1. ordered MnFeCoGa0.5Al0.5 (No. 115), neutral manganese-site vacancy (site 2 of 2), 32-atom cell, chemical potentials of the pure elements: r2SCAN (remark: doubtful: it relaxed to a cell whose proportions differ from the given one's by over 8%) defect formation enthalpy ΔHf 0.38 eV
2. Ni-Cu compound NiCu5 (No. 164), (10-10) face, film thickness 6.5 Å: HSE06 net spin moment 0.13 μB per atom
3. calcium phosphide CaP4 (No. 14), (0 1 0) face, film thickness 10.3 Å: PBEsol electron affinity (EA) 3.68 eV
4. iron aluminum boride Fe2AlB2 (No. 127): PBEsol net spin moment 0.52 μB per atom [expt.: Fe2AlB2 (orthorhombic Fe2AlB2 type, Cmmm): saturation moment per atom = 0.5 μB (powder, SQUID magnetometry)]
5. Si2CGe(1 0 0) slab (No. 42), film thickness 5.2 Å: PBEsol electron affinity (EA) 4.82 eV
6. B1 PbSe, nitrogen on the selenium site, substituted fraction x = 1/16: r2SCAN+rVV10+SOC (remark: doubtful: it includes the strain energy of another functional's geometry) ΔE_sub 3.73 eV
7. MnFe (P-6m2), (11-20) surface, 6.1 Å film: N12 (remark: doubtful) electronic density of states near the Fermi level (within about 0.2 eV) 1.402 states/eV per atom, spin polarization near the Fermi level 4.44 %, highest spin magnetic moment among all atomic sites 2.708 μ_B
8. Ta3Ti2VC6 (P-1), Sn substituting for Ta (site 2 of 2), 1 in 6: PBEsol ΔE_sub 6.24 eV
9. calcium rhodium gallium germanide CaRh2GaGe (No. 107), (1 0 0) face, film thickness 6.2 Å: SG4 workfunction 3.93 eV
10. Rb2TiBrCl5 (No. 107): PBEsol bulk modulus 14 GPa
11. FeCo2 (R3m): PBEsol electronic density of states near the Fermi level (within about 0.4 eV) 1.121 states/eV per atom, spin polarization near the Fermi level -44.28 %, highest spin magnetic moment among all atomic sites 2.744 μ_B
12. Mg-Au-Zn compound MgAu6Zn5 (No. 71), (0 0 1) face, film thickness 6.6 Å: PBEsol electronic density of states near the Fermi level (within about 0.2 eV) 0.402 states/eV per atom